S substituting for O (site 3 of 3) in Y3BiO3 (space group P-1) (1 in 12) was studied in r²SCAN, where its a-axis lattice constant equals 3.950 Å, its b-axis lattice constant equals 6.849 Å, its length of lattice vector c equals 10.71 Å, its doped-site bond distance d_avg, averaged over the 4 nearest neighbours equals 2.690 Å and its volume change per atom equals 3.197 %.
I at the Te position (ITe) (next to 3 Ga) in a sheet of In2Ga4Te3S3 (substitution level 1/9) was studied in r²SCAN (remark: doubtful), where its substitutional energy equals 1.03 eV.
LaPd4P2 (space group P4_2/mnm, No. 136) was studied in optB88-vdW, where its electronic DOS in a window of about ±0.4 eV centered on the Fermi energy equals 0.608 states/eV per atom.
The (110) surface of MgZrN2 (space group I41/amd) (7.9 Å film) was studied in r²SCAN, where its ionization potential (IP) equals 3.79 eV.
Within GGA-PBEsol, In at the Pd position (InPd) (next to 8 Pd and 3 Te) in Pd8GaTe2 (space group P-1, No. 2) (substitution level 1/24) is found to have an electronic DOS in a window of about ±0.4 eV centered on the Fermi energy of 0.432 states/eV per atom.
Within GGA-PBEsol, CaLa3Se4 (space group Pm-3m) is found to have an electronic DOS in a window of about ±0.4 eV centered on the Fermi energy of 0.523 states/eV per atom.
Within PBEsol+SOC, Cs2U2HfTiTe10 (space group P2/m, No. 10) is found to have a net spin moment of 0.17 μB/atom.
Within GGA-PBEsol, a neutral Ca-site vacancy (VCa) in CaY2AlO (space group P4/mmm, No. 123) (30-atom cell, chemical potentials of the pure elements) is found to have a defect formation energy of 1.05 eV.
Within GGA-PBEsol, neutral Cr on the Rh site (CrRh) (site 2 of 2) in CrMnRh6 (space group P-6m2, No. 187) (24-atom cell, chemical potentials of the pure elements) (remark: doubtful) is found to have a defect formation energy of -0.03 eV.
When Ag2Mo2O7 (P-1) is measured, a = 6.091, b = 7.459, c = 7.667 Å (single crystal, 150 K, single-crystal XRD, on the paper's own axes). triclinic Ag2Mo2O7 was studied in r²SCAN, where its a-axis lattice constant equals 6.015 Å, its b-axis lattice constant equals 7.333 Å and its length of lattice vector c equals 7.688 Å.
Pb at the vanadium position (Pb_V) in Ca3VN3 (space group Cmcm, No. 63) (substitution level 1/4) was studied in WC (remark: doubtful: it includes the strain energy of another functional's geometry), where its substitutional energy equals 4.33 eV.
A thin (100)-oriented layer of HfPt2Cu (film thickness ca. 8 Å, Miller indices {110} referred to the underlying tetragonal lattice) was studied in GGA-PBEsol, where its a-axis lattice constant equals 3.961 Å, its b-axis lattice constant equals 7.747 Å, its mean nearest-neighbor separation equals 2.726 Å and its distance between the outermost atomic planes equals 6.058 Å.
Neutral As on the N site (AsN) in In3GaN2As2 (space group Cmm2, No. 35) (32 atoms per supercell) was studied in r²SCAN+SOC, where its electronic DOS in a window of about ±0.4 eV centered on the Fermi energy equals 0.116 states/eV per atom.
Within GGA-PBEsol, YRh2B2C (space group I4/mmm, No. 139) is found to have an electronic DOS in a window of about ±0.2 eV centered on the Fermi energy of 0.340 states/eV per atom.
Within HSE, Gd at the Nb position (GdNb) in InNbO4 (space group P2/c, No. 13) (substitution level 1/4) is found to have a computed widest gap in the density of states around E_F of 3.687 eV, a computed highest occupied to lowest unoccupied eigenvalue gap of 0.233 eV, a total spin moment per cell of 5 Bohr magnetons and a max. atomic spin moment m_s of 6.811 Bohr magnetons.
Within LDA, a neutral Zr-site vacancy (VZr) (site 2 of 4) in Zr2B (space group R3m, No. 160) (24-atom supercell, Zr-rich conditions) (remark: doubtful: it includes the strain energy of another functional's geometry) is found to have a defect formation energy of 4.45 eV.
Within LAK, ScNbO4 (space group I4_1/a, No. 88) (remark: doubtful: it includes the strain energy of another functional's geometry) is found to have an enthalpy of formation of -3.45 eV per atom.
Within r²SCAN+D3(BJ)-ATM, neutral In on the Al site (InAl) (site 1 of 4) in InAl2Sb3 (space group Pm, No. 6) (48-atom cell, chemical potentials of the pure elements) (remark: doubtful: it includes the strain energy of another functional's geometry) is found to have a defect formation energy of 0.06 eV.
Co3Tl2O8 (space group C2/m, No. 12) was studied in PET-OMat-S (machine-learned potential), where its G_H equals 56.15 GPa, its aggregate Young's modulus Y (VRH) equals 148.5 GPa, its frequency of the highest optical mode at Γ in the computed cell equals 594.8 1/cm, its Poisson's ratio (Hill) equals 0.323, its aggregate compressional wave velocity V_P equals 5.182 km s⁻¹ and its v_t (polycrystal) equals 2.651 km s⁻¹.
Within GGA-PBEsol, Y4RuPt3 (110) (space group P4/mmm, No. 123) (film 9.7 angstroms in thickness) is found to have a computed VBM–CBM gap of 0.00 eV.
MgFe4Sn6 (001) (space group I-42m, No. 121) (film 9.5 angstroms in thickness) was studied in HSE, where its work function Φ equals 4.41 eV.
Neutral Ti on the Ge site (Ti_Ge) in TiVGe (space group I4/mmm, No. 139) (30 atoms per supercell) was studied in HSE, where its electronic DOS in a window of about ±0.4 eV centered on the Fermi energy equals 0.463 states/eV per atom.
Ag substituting for Pt in Sr2CaPt6PdB2 (space group C2/m) (1 in 18) was studied in HSE (remark: doubtful: it includes the strain energy of another functional's geometry), where its substitutional energy equals 1.66 eV.
ordered Cd0.8Hg0.2Te (010) (space group Cm, No. 8) (film 9.2 angstroms in thickness) was studied in r²SCAN, where its electron affinity (EA) equals 3.87 eV.